Computed values

crystal; symmetry; case; lab value; method; remark; result
Ca4 F4 S1 Te1; Cmmm, no. 65; uniaxially strained by +2.4% along [010], zero transverse strain; -; MACE-MPA-0 (machine-learned potential); -; "E_strained − E_unstrained 3.966 meV atom⁻¹; applied uniaxial stress (σ > 0 for tension) 2.808 GPa"
As3 Si1 Zn2; Cm, no. 8; -; -; MACE-MPA-0 (machine-learned potential); -; bulk elastic modulus 53 GPa
Li2 O4 Rb2 Rh1; C2/m, no. 12; -; -; PBEsol+DMFT; -; calculated E_gap 0.00 eV
ordered NaSe₀.₅S₀.₅; P6₃mc, no. 186; -; -; HSE06; -; calculated E_gap 1.88 eV
Be1 Te1; P4₂/mnm, no. 136; -; Be1 Te1 (F-43m): band gap 2.8 eV; HSE06; -; calculated E_gap 2.69 eV
Ni1 O1; R3̄m, no. 166; uniaxially strained by -0.75% along [11̄00]; unstrained Ni1 O1 (Fm-3m): volume 9.12 Å³/atom (diffraction); r²SCAN; -; average volume per atom 9.0 Å³ per atom
Al1 Sb5 Y4; I4/m, no. 87; -; -; r²SCAN; -; average volume per atom 29.0 Å³ per atom
Cu1 Ni3 Pt4; P4/mmm, no. 123; -; -; r²SCAN; -; bulk elastic modulus 228 GPa
Mn1 Pd5; Amm2, no. 38; uniaxially strained by +0.75% along [100]; -; PBEsol; -; average volume per atom 14.5 Å³ per atom
ordered Hf₀.₅Ti₀.₅ZrO; P1, no. 1; P = 6 GPa; -; HSE06; -; DOS near E_F (about ±0.4 eV) 0.239 states/eV per atom
Cl4 H2 Si2; P2₁/c, no. 14; -; -; r²SCAN+rVV10; -; calculated E_gap 4.96 eV
TaPt3; I4/mmm; -; -; HSE06; without LO-TO splitting; highest phonon wavenumber at q = 0 (without LO–TO splitting) 187 1/cm
Hf1 O4 V1; I4₁md, no. 109; uniaxially strained by +1% along [100]; -; r²SCAN; -; calculated E_gap 0.00 eV
Ru1 Si2 Zr2; Immm, no. 71; -; -; LDA; -; calculated E_gap 0.00 eV
Fe3In2Si4; Cmcm; -; -; HISS; -; DOS near E_F (about ±0.4 eV) 0.131 states/eV per atom
N2 O1 Ta1 Y1; P2₁/c, no. 14; -; N2 O1 Ta1 Y1 (alloy, Pnma): band gap 2.1 eV (diffuse reflectance); r²SCAN; -; calculated E_gap 2.11 eV